Calculated properties

According to r²SCAN, ZnN (F-43m) (on the lattice of CoN) (remark: without LO-TO splitting) has a highest Γ-point phonon frequency of 621 cm^-1.
At the GFN1-xTB (tight binding) level, rock-salt indium(III) nitride (Fm-3m) (under uniaxial strain of -1.5% in the [110] direction) (remark: without LO-TO splitting) shows a highest Γ-point phonon frequency of 265 cm^-1. In experiments on InN (F-43m), the highest zone-centre phonon is 457 cm⁻¹ (film, Raman scattering).
According to PET-OMat-S (machine-learned potential), CuCo5 (P-62m) (remark: without LO-TO splitting) has a highest Γ-point phonon frequency of 275 cm^-1.
At the HSE06 level, Ca2HFCl2 (P-4m2) (remark: without LO-TO splitting) shows a highest Γ-point phonon frequency of 951 cm^-1.
At the PBEsol level, magnesium sulphate (Pmn21) (remark: without LO-TO splitting) shows a highest Γ-point phonon frequency of 1185 cm^-1. Experiment gives MgSO4 (Pnma) a highest zone-centre phonon of 1256 cm⁻¹ (powder, Raman spectroscopy).
At the PBEsol level, Li3ScBi2 (P-3m1) (remark: without LO-TO splitting) shows a highest Γ-point phonon frequency of 390 cm^-1.
According to HSE06, In3AlSb2As2 (C2) (under 1 GPa) (remark: without LO-TO splitting) has a highest Γ-point phonon frequency of 343 cm^-1.
According to PBEsol, Mn3Rh (Pm-3m) (+2.25% biaxial strain in the (001) plane) (remark: doubtful: the cells may be in different spin or electronic states, so their differences needn't come from the stated change; without LO-TO splitting) has a highest Γ-point phonon frequency of 272 cm^-1.
According to SevenNet-l3i5 (machine-learned potential), Sn3Si2 (Imm2) (remark: without LO-TO splitting) has a highest Γ-point phonon frequency of 403 cm^-1.
According to PET-MAD-S 1.6 (machine-learned potential), Fr2KScI6 (Fm-3m) (remark: without LO-TO splitting) has a highest Γ-point phonon frequency of 197 cm^-1.
At the MACE-MPA-0 (machine-learned potential) level, CaCo2O6 (P-31m) (using the CaIr2O6 cell parameters) (remark: without LO-TO splitting) shows a highest Γ-point phonon frequency of 450 cm^-1.
At the MACE-MPA-0 (machine-learned potential) level, Co2PdSn4 (R-3m) (+2.25% biaxial strain in the (0001) plane) (remark: without LO-TO splitting) shows a highest Γ-point phonon frequency of 186 cm^-1.
According to PET-OMat-S (machine-learned potential), Mg3Rh2Ir (Cmmm) (remark: without LO-TO splitting) has a highest Γ-point phonon frequency of 315 cm^-1.
At the PET-OMat-S (machine-learned potential) level, Ga3Al2P2Sb3 (R3m) (remark: without LO-TO splitting) shows a highest Γ-point phonon frequency of 404 cm^-1.
According to SevenNet-l3i5 (machine-learned potential), Li2CuGaF6 (C2/m) (remark: without LO-TO splitting) has a highest Γ-point phonon frequency of 516 cm^-1.
At the PBEsol level, BaCu2O2 (I41/amd) (at 9 GPa) (remark: without LO-TO splitting) shows a highest Γ-point phonon frequency of 641 cm^-1.